Measurements on MnSe (P63mc) find a band gap of 3.5 eV (nanostructure, optical gap). Calculations on MnSe (P6<sub>3</sub>mc) with HSE06 yield a theoretical band gap E<sub>g</sub> of 3.18 eV. With HSE06, we obtain for NH4Zn4RhZr3F24 (P1) a theoretical band gap E<sub>g</sub> of 4.37 eV. Calculations on F<sub>4</sub>KMo (P2<sub>1</sub>/c) with HSE06 yield a theoretical band gap E<sub>g</sub> of 4.01 eV. As measured, AgCl (Fm-3m) has a band gap of 3.2 eV (298 K). With HSE06, we obtain for rock-salt AgCl a theoretical band gap E<sub>g</sub> of 2.41 eV. Calculations on In3Al2BiSb4 (R3m) with HSE06+D3 yield a theoretical band gap E<sub>g</sub> of 0.78 eV. Calculations on Cu<sub>3</sub>Mg<sub>2</sub>O<sub>6</sub>Ta (C2/m) with r²SCAN yield a theoretical band gap E<sub>g</sub> of 1.89 eV. Calculations on CsHg2Cl5 (P21/m) with HSE06 yield a theoretical band gap E<sub>g</sub> of 3.67 eV. Calculations on HgO<sub>6</sub>V<sub>2</sub> (Pbca) with r²SCAN+D4 yield a theoretical band gap E<sub>g</sub> of 2.29 eV. With r²SCAN+rVV10, we obtain for ZnGa10Al2As2Se13 (Cm) a theoretical band gap E<sub>g</sub> of 1.05 eV. In the lab, SnSe2 (P-3m1) shows a band gap of 1.0 eV (n-type). Calculations on SnSe2 (R-3m) with G0W0 with spin-orbit coupling yield a theoretical band gap E<sub>g</sub> of 1.27 eV. As measured, GeAs (monoclinic layered, C2/m) has a band gap of 0.8 eV (single crystal, 77 K, scanning tunnelling spectroscopy). Calculations on GeAs (Pbam) with HSE06 yield a theoretical band gap E<sub>g</sub> of 1.62 eV. With r²SCAN, we obtain for Li<sub>9</sub>O<sub>4</sub> (P-31m) a theoretical band gap E<sub>g</sub> of 2.86 eV. With r²SCAN+rVV10, we obtain for Cl<sub>2</sub>Cs<sub>2</sub>GeI<sub>2</sub> (Cmcm) a theoretical band gap E<sub>g</sub> of 2.54 eV. With r²SCAN+rVV10, we obtain for As<sub>3</sub>Rb<sub>2</sub> (Fmmm) a theoretical band gap E<sub>g</sub> of 0.62 eV. Calculations on Cr<sub>3</sub>F<sub>10</sub>HLi<sub>13</sub>Mn<sub>2</sub>Si<sub>10</sub> (P4mm) with r²SCAN yield a theoretical band gap E<sub>g</sub> of 0.00 eV. With an optimally tuned hybrid with spin-orbit coupling, we obtain for Cs2RbGaOS2 (P21/c) a theoretical band gap E<sub>g</sub> of 4.94 eV. Calculations on MoO2 (P63/mmc) with r²SCAN+D4 yield a theoretical band gap E<sub>g</sub> of 0.73 eV. With HSE06, we obtain for Ca<sub>2</sub>F<sub>3</sub>LaO<sub>4</sub> (Cmcm) a theoretical band gap E<sub>g</sub> of 5.56 eV. With an optimally tuned hybrid with spin-orbit coupling, we obtain for AsB<sub>2</sub>P (I-42d) a theoretical band gap E<sub>g</sub> of 1.94 eV. As measured, RuSi (P213) has a band gap of 0.26 eV (electrical transport). Calculations on RuSi (P-6m2) with r²SCAN yield a theoretical band gap E<sub>g</sub> of 0.00 eV. With HSE06, we obtain for Cs<sub>4</sub>O<sub>7</sub>Ti<sub>2</sub>Tl<sub>2</sub> (P2<sub>1</sub>/c) a theoretical band gap E<sub>g</sub> of 3.65 eV. When ZnCo2O4 (Fd-3m) is measured, the optical gap is 2.26 eV (film, optical transmission). Calculations on ZnCo2O4 (P2/m) with r²SCAN yield a theoretical band gap E<sub>g</sub> of 0.84 eV. With HSE06, we obtain for Hg<sub>3</sub>Sb<sub>4</sub>Sr<sub>3</sub> (P2<sub>1</sub>/m) a theoretical band gap E<sub>g</sub> of 0.00 eV. Calculations on Au<sub>3</sub>Bi<sub>4</sub>Sm<sub>3</sub> (I-43d) with r²SCAN (remark: 4f levels left out) yield a theoretical band gap E<sub>g</sub> of 0.57 eV. Calculations on SnSr<sub>3</sub>Te<sub>4</sub> (R-3m) with HSE06 yield a theoretical band gap E<sub>g</sub> of 1.95 eV. With vdW-DF3-opt2, we obtain for BeLiN (P4/nmm) a theoretical band gap E<sub>g</sub> of 3.14 eV. Calculations on Ba16Ga8TaNb7O48 (Fm-3m) with HSE06 yield a theoretical band gap E<sub>g</sub> of 4.81 eV. With HSE06, we obtain for Cu2CdO4 (I41/a) a theoretical band gap E<sub>g</sub> of 1.76 eV. Calculations on LaO<sub>6</sub>SrTaV (Pc) with r²SCAN+U yield a theoretical band gap E<sub>g</sub> of 1.46 eV. Calculations on Ga<sub>2</sub>InN<sub>3</sub> (P6<sub>1</sub>) with G0W0 with spin-orbit coupling yield a theoretical band gap E<sub>g</sub> of 2.18 eV. With r²SCANh, we obtain for Mo<sub>3</sub>Te<sub>4</sub>Zn (P1) a theoretical band gap E<sub>g</sub> of 0.97 eV. Calculations on AlBe<sub>2</sub>MgN<sub>3</sub> (R3m) with HSE06 yield a theoretical band gap E<sub>g</sub> of 5.36 eV.